Simulation summary

1. ZrNiGeSi (Pmn21, #31): PBEsol bulk modulus B0 136 GPa
2. hcp Ba (P63/mmc, #194), starting from the Cmcm structure: PBEsol bulk modulus B0 8 GPa; vs experiment: Ba (Im-3m): bulk modulus 9.3 GPa (quoted experiment)
3. YNiZnSi2 (I-4m2, #119): HSE06 bulk modulus B0 123 GPa
4. Li2GaBSe4 (I-4, #82): MACE-MPA-0 (machine-learned potential) bulk modulus B0 40 GPa
5. TaTiGe2 (P2/m): PBEsol bulk modulus B0 151 GPa
6. PtRuCuAl3 (Pmm2, #25): PET-OMAD-S (machine-learned potential) bulk modulus B0 140 GPa
7. YZrAl4 (F-43m, #216): HSE06 bulk modulus B0 101 GPa
8. HfZrPdZn (P4mm, #99): PBEsol bulk modulus B0 135 GPa
9. Sc2ZrZn3 (P4/mmm, #123): PBEsol bulk modulus B0 93 GPa
10. Hg2Zn2Se3Te (R3m): PET-OMAD-S (machine-learned potential) bulk modulus B0 52 GPa
11. Y2Pt2Cu (Immm, #71): PBEsol bulk modulus B0 127 GPa
12. MgCdZnSe3 (Imm2, #44): PET-MAD-S 1.6 (machine-learned potential) bulk modulus B0 52 GPa
13. MgPtPd2 (P4/mmm): PBEsol bulk modulus B0 170 GPa
14. ScPb2TaO6 (Amm2): PET-MAD-S 1.6+D3(BJ) (machine-learned potential) bulk modulus B0 120 GPa
15. MgLaNi2Ga2 (P-3m1, #164): PBEsol bulk modulus B0 92 GPa
16. Y2Pt3Zn (R-3m, #166): PBEsol bulk modulus B0 155 GPa